1. Na2HgSnCl6 in R3: evGW0@r²SCAN calculated minimum vertical band gap 3.854 eV
2. anti-rutile Ti2N, under biaxial strain of +1.2% in the (100) plane: rVV10 V/N 12.7 A^3/atom [experiment: unstrained Ti2N (P42/mnm): volume = 12.37 Å³/atom (diffraction)]
3. HfMnSb in P4/nmm, on the lattice of TiMnSb: WC average DOS within approximately ±0.2 eV of the Fermi level 0.610 states/eV per atom
4. Y4PAsSb2 in P2/m: r2SCAN meta-GGA formation energy -1.60 eV per atom
5. AlBPSb in Pm: r2SCAN meta-GGA V/N 19.3 A^3/atom
6. Ca2ZnO3 in P-3m1: DFT-LDA formation energy -2.89 eV per atom
7. VSnSe3Te in Cm: PBEsol+DMFT highest long-lived on-site d-electron moment in the paramagnetic (PM) phase 1.285 μB, largest instantaneous d-electron local moment 2.156 μB, quasiparticle mass enhancement 2.121
8. Hg2Mg5S4Se3 in R3m: HSE06 hybrid DFT calculated minimum vertical band gap 1.238 eV